Simulation summary

Within DFT (r2SCAN), Sn substituting for Bi in a sheet of SiBiTe3 (16.7% Sn) is found to have a calculated maximum gap around the Fermi energy of 1.026 eV and a calculated E_LUMO − E_HOMO of 0.000 eV. Within r²SCAN+D3(BJ), a Sb substitutional on Al (SbAl) in Rh2O3(II)-type Al2O3 (site fraction 1/16) is found to have a calculated maximum gap around the Fermi energy of 3.861 eV and a calculated E_LUMO − E_HOMO of 3.861 eV. When undoped Al2O3 (phase not stated) is measured, the band gap is 8.7 eV. A Si substitutional on Ge (SiGe) (site 2 of 2) in ordered Sn0.25Ge0.75Se2 (C2) (x_Si = 8.33%) was studied in TPSSh, where its calculated maximum gap around the Fermi energy equals 2.437 eV and its calculated E_LUMO − E_HOMO equals 2.437 eV. Re substituting for Nb in LaNbO4 (I41/a) (1 in 8) was studied in vdW-DF2, where its calculated maximum gap around the Fermi energy equals 2.509 eV and its calculated E_LUMO − E_HOMO equals 0.521 eV. In experiments on LaNbO4 (C2/c), the optical gap is 4.35 eV (from a fit that allows for excitons, at an unstated temperature, by diffuse reflectance, on a powder). Within PBEsol0, zinc-blende AlN is found to have a calculated maximum gap around the Fermi energy of 5.191 eV and a calculated E_LUMO − E_HOMO of 5.191 eV. In the lab, it shows a band gap of 5.34 eV (zincblende). A Sr substitutional on Ti (SrTi) in rhombohedral BaTiO3 (site fraction 1/7) was studied in DD-PBE0 (remark: doubtful: the moment doesn't fit the electron count, so bands are partly filled on this k-mesh), where its calculated maximum gap around the Fermi energy equals 3.708 eV, its calculated E_LUMO − E_HOMO equals 0.000 eV, its total spin moment per cell equals 1.25 μB and its largest single-site spin moment (m_max) equals 0.141 μB. Experiment gives undoped BaTiO3 (perovskite, P4mm) a band gap of 3.3 eV (approximate). A Si substitutional on Al (SiAl) (site 1 of 2) in ordered Ga0.25Al0.75As (I-42m) (site fraction 1/15) was studied in hybrid DFT (HSE06), where its calculated maximum gap around the Fermi energy equals 2.037 eV and its calculated E_LUMO − E_HOMO equals 0.000 eV. As measured, undoped Ga0.25Al0.75As (alloy, F-43m) has a band gap of 2.0 eV (300 K, indirect, Schottky barrier photoresponse). Within DFT (r2SCAN), In3Ga2Al2P7 (R3m) is found to have a calculated maximum gap around the Fermi energy of 1.343 eV and a calculated E_LUMO − E_HOMO of 1.343 eV.